CdCN<sub>2</sub> (No. 166) by r²SCAN+rVV10 -> density ρ 4.86 g/cm³, E<sub>hull</sub> (compound itself excluded from the hull) -27 meV per atom, cohesion energy 4.71 eV per atom
orthorhombic ZnTa<sub>2</sub>O<sub>6</sub> by r²SCAN -> density ρ 8.53 g/cm³, E<sub>hull</sub> (compound itself excluded from the hull) -17 meV per atom, cohesion energy 6.62 eV per atom
Na<sub>2</sub>BeF<sub>4</sub> (No. 139) by r²SCAN0 -> atomic volume 10 Å³/atom [expt.: Na2BeF4 (P21/c): volume 12.51 Å³/atom (diffraction)]
RuV<sub>2</sub>O<sub>6</sub> (No. 4) by r²SCAN -> magnetic moment per atom 0.0 μB/atom
Ga<sub>2</sub>Si<sub>4</sub>O<sub>11</sub> (No. 2) by r²SCAN+rVV10 -> shear elastic modulus 35 GPa, modulus of elasticity in tension 90 GPa
Mg<sub>4</sub>NiSiH<sub>4</sub> (No. 111) by HSE06 -> calculated band gap 0.0 eV
RbLi3Br4 (Pmn21) by PBE -> atomic volume 31 Å³/atom
K<sub>2</sub>PtI<sub>4</sub> (No. 123) by r²SCAN+rVV10 -> magnetic moment per atom 0.0 μB/atom
CrP<sub>2</sub>O<sub>6</sub> (No. 98) by PBE -> max. atomic moment 2.98 Bohr magnetons, μ<sub>0M</sub> 0.18 T, E(lowest non-FM order) − E(FM) 1 meV per magnetic atom
Ca<sub>2</sub>ZnP<sub>2</sub> (No. 36) by HSE06 -> calculated band gap 1.7 eV
LiCdCrF<sub>6</sub> (No. 163) by r²SCAN+U (remark: the magnetic order is undecided) -> max. atomic moment 2.41 Bohr magnetons, μ<sub>0M</sub> 0.33 T, E(lowest non-FM order) − E(FM) 0.0 meV per magnetic atom
RhHg (Pm-3m) by r²SCAN -> bulk modulus B 162 GPa
AuI<sub>2</sub> (No. 15) by r²SCAN -> density ρ 5.89 g/cm³, E<sub>hull</sub> (compound itself excluded from the hull) 14 meV per atom, cohesion energy 2.05 eV per atom
La2BeSi3O10 (P32) by r²SCAN -> magnetic moment per atom 0.0 μB/atom
Cs<sub>3</sub>NaPb<sub>8</sub>O<sub>18</sub> (No. 10) by r²SCAN+rVV10 -> density ρ 6.71 g/cm³, E<sub>hull</sub> (compound itself excluded from the hull) 53 meV per atom, cohesion energy 3.82 eV per atom
NaGdF4 (I41/amd) by PBE -> atomic volume 14 Å³/atom
PdScO<sub>2</sub> (No. 194) by r²SCAN -> shear elastic modulus 55 GPa, modulus of elasticity in tension 148 GPa
Ca<sub>2</sub>Cr<sub>2</sub>O<sub>5</sub> (No. 46) by r²SCAN -> formation energy -2.7 eV per atom
YCuTeSe (No. 156) by r²SCAN -> density ρ 5.76 g/cm³, E<sub>hull</sub> (compound itself excluded from the hull) 40 meV per atom, cohesion energy 4.46 eV per atom
UNbO4(OH)2 (Pc) by r²SCAN+rVV10 -> magnetic moment per atom 0.0 μB/atom
YIr<sub>3</sub>Ga<sub>2</sub> (No. 191) by r²SCAN -> density ρ 13.08 g/cm³, E<sub>hull</sub> (compound itself excluded from the hull) -7 meV per atom, cohesion energy 5.90 eV per atom, total DOS at the Fermi energy 0.48 per eV per atom
CoAs<sub>2</sub>O<sub>7</sub> (No. 5) by r²SCAN+U -> formation energy -1.1 eV per atom
PbFeO(BO<sub>3</sub>) (No. 62) by r²SCAN+U -> formation energy -2.0 eV per atom
Sc4Sb2O (I4/mmm) by PBE -> density ρ 5.17 g/cm³, E<sub>hull</sub> (compound itself excluded from the hull) 78 meV per atom, cohesion energy 4.99 eV per atom, total DOS at the Fermi energy 0.63 per eV per atom
NbVBr<sub>6</sub> (No. 5) by r²SCAN+U+rVV10 (remark: the magnetic order is undecided) -> max. atomic moment 2.48 Bohr magnetons, μ<sub>0M</sub> 0.00 T, E(lowest non-FM order) − E(FM) -1 meV per magnetic atom
Li<sub>13</sub>Ga<sub>5</sub> (No. 164) by PBE -> density ρ 2.55 g/cm³, E<sub>hull</sub> (compound itself excluded from the hull) 7 meV per atom, cohesion energy 2.14 eV per atom, total DOS at the Fermi energy 0.38 per eV per atom
Li3Sn (R-3m) by r²SCAN -> density ρ 3.23 g/cm³, E<sub>hull</sub> (compound itself excluded from the hull) 56 meV per atom, cohesion energy 2.37 eV per atom, total DOS at the Fermi energy 0.27 per eV per atom
Mg<sub>2</sub>Mn<sub>2</sub>CrO<sub>8</sub> (No. 12) by r²SCAN+U -> atomic volume 11 Å³/atom
Ag3Ti2F14 (C2/m) by r²SCAN+U -> density ρ 3.24 g/cm³, E<sub>hull</sub> (compound itself excluded from the hull) 34 meV per atom
Hf2RuIr (Fm-3m) by r²SCAN -> shear elastic modulus 60 GPa, modulus of elasticity in tension 163 GPa
Ag<sub>2</sub>PdCl<sub>5</sub> (No. 2) by r²SCAN -> high-frequency dielectric constant ε<sub>∞</sub> (r2SCAN) 13.38
Y<sub>4</sub>O<sub>4</sub>BrCl<sub>3</sub> (No. 99) by PBE -> atomic volume 21 Å³/atom